{"compound": "WAlO4", "space_group": "No. 65", "system": "uniaxial strain ε = -0.75% along [010]", "method": "hybrid DFT (HSE06)", "computed band gap [eV]": 0.00}
{"compound": "Fe2Si (diiron silicide)", "space_group": "No. 164", "system": "+1% (0001) biaxial strain", "method": "DFT (LDA)", "computed band gap [eV]": 0.00}
{"compound": "CsSbTe2", "space_group": "No. 160", "system": "shear strain of +1.2% between the [0001] and [11-20] directions", "method": "r²SCAN+D3(BJ)", "computed band gap [eV]": 0.87}
{"compound": "layered perovskite distrontium ruthenate", "space_group": "No. 139", "method": "SCAN", "computed band gap [eV]": 0.00}
{"compound": "ScInO3", "space_group": "No. 31", "method": "hybrid DFT (HSE06)", "computed band gap [eV]": 3.94}
{"compound": "Pt2Zr2O", "space_group": "No. 123", "method": "hybrid DFT (HSE06)", "computed band gap [eV]": 0.00}
{"compound": "CdTe (cadmium telluride)", "space_group": "No. 166", "method": "r²SCAN+D3(BJ)", "computed band gap [eV]": 0.93, "measured": "CdTe (F-43m): band gap = 1.56 eV (0 K)"}
{"compound": "ramsdellite titanium dioxide", "space_group": "No. 62", "system": "+1% (100) biaxial strain", "method": "GW (G0W0 from r²SCAN)", "computed band gap [eV]": 4.07, "measured": "unstrained TiO2 (anatase, I41/amd): band gap = 3.2 eV"}
{"compound": "Si3TeO8", "space_group": "No. 5", "method": "DFT (PBEsol)", "computed band gap [eV]": 3.83}
{"compound": "ordered Si0.5Sn0.5", "space_group": "No. 164", "system": "uniaxial strain ε = -2% along [11-20]", "method": "GW (G0W0 from r²SCAN)", "remark": "doubtful", "computed band gap [eV]": 0.59}
{"compound": "RhNi3Cu4", "space_group": "I4/mmm", "method": "DFT (r2SCAN)", "computed band gap [eV]": 0.00}
{"compound": "Ge3SnSe2Te2", "space_group": "P4mm", "method": "hybrid DFT (HSE06)", "computed band gap [eV]": 0.63}
{"compound": "TaFeIrNi", "space_group": "No. 47", "method": "DFT (LDA)", "computed band gap [eV]": 0.00}
{"compound": "Rh5TlAl4", "space_group": "No. 123", "method": "HSE03", "computed band gap [eV]": 0.00}
{"compound": "RhCu7", "space_group": "No. 225", "system": "-1% (001) biaxial strain", "method": "hybrid DFT (HSE06)", "computed band gap [eV]": 0.00}
{"compound": "ordered Cd0.25Mg0.75S0.625Te0.375", "space_group": "No. 156", "system": "-1% (0001) biaxial strain", "method": "DFT (PBEsol)", "computed band gap [eV]": 0.43}